DFT results

Compound; Symmetry; Method; Volume [Å³ per atom]; experimental value
NaTiS₂ (sodium titanium disulfide); P6₃/mmc, #194; r²SCAN; 18.5; NaTiS2 (R-3m): volume 17.87 Å³/atom (diffraction)
Bi₂WO₆ (bismuth tungstate); Pca2₁, #29; r²SCAN; 13.9; volume 13.55 Å³/atom (diffraction)